## pyrite-type RuSe$_{2}$
DFT-PBEsol results
remark: without LO-TO splitting
highest-frequency Γ mode without LO–TO splitting: 284 cm⁻¹

## AlB2-type VB$_{2}$
DFT (LDA) results
remark: without LO-TO splitting
highest-frequency Γ mode without LO–TO splitting: 967 cm⁻¹

## zinc-blende HgTe, uniaxial strain ε = +2.4% along [001]
Stillinger-Weber (force field) results
remark: without LO-TO splitting
highest-frequency Γ mode without LO–TO splitting: 170 cm⁻¹
lab value: HgTe (zinc blende, F-43m): highest zone-centre phonon = 116 cm⁻¹ (film, 1.5 K, resonant Raman scattering)

## trigonal Se, (0001) biaxial strain, ε = -3.6%
PBE+D3(BJ) results
remark: without LO-TO splitting
highest-frequency Γ mode without LO–TO splitting: 196 cm⁻¹
lab value: unstrained Se (trigonal, P3121): highest zone-centre phonon = 237 cm⁻¹ (A1 Raman)

## Mg4HfSiO8 (space group F-43m)
MACE-MPA-0+D3(BJ) (machine-learned potential) results
remark: without LO-TO splitting
highest-frequency Γ mode without LO–TO splitting: 807 cm⁻¹

## In$_{2}$SeS, sheet
DFT-PBEsol results
remark: without LO-TO splitting
highest-frequency Γ mode without LO–TO splitting: 274 cm⁻¹

## aluminum nitride (AlN) (space group F$\bar{4}$3m, no. 216), (001) biaxial strain, ε = -0.8%
DFT-PBE results
remark: without LO-TO splitting
highest-frequency Γ mode without LO–TO splitting: 648 cm⁻¹
lab value: AlN (F-43m): highest zone-centre phonon = 646 cm⁻¹ (film, infrared spectroscopic ellipsometry)

## tetragonal LaC2 (space group I4/mmm)
PBE+D3(BJ) results
remark: without LO-TO splitting
highest-frequency Γ mode without LO–TO splitting: 1673 cm⁻¹

## Mg3As2 (space group P-3m1), on the lattice of Mg3Sb2
DFT-PBEsol results
remark: without LO-TO splitting
highest-frequency Γ mode without LO–TO splitting: 225 cm⁻¹

## W$_{5}$GeSi$_{9}$ (space group Fmm2, no. 42)
PET-MAD-S 1.6 (machine-learned potential) results
remark: without LO-TO splitting
highest-frequency Γ mode without LO–TO splitting: 438 cm⁻¹

## barium titanium tin oxide (Ba$_{2}$TiSnO$_{6}$) (space group I4/mmm, no. 139), using the Sr$_{2}$TiSnO$_{6}$ cell parameters
DFT (LDA) results
remark: without LO-TO splitting
highest-frequency Γ mode without LO–TO splitting: 855 cm⁻¹

## TaNb2VO10 (space group P4mm)
SevenNet-l3i5 (machine-learned potential) results
remark: without LO-TO splitting
highest-frequency Γ mode without LO–TO splitting: 973 cm⁻¹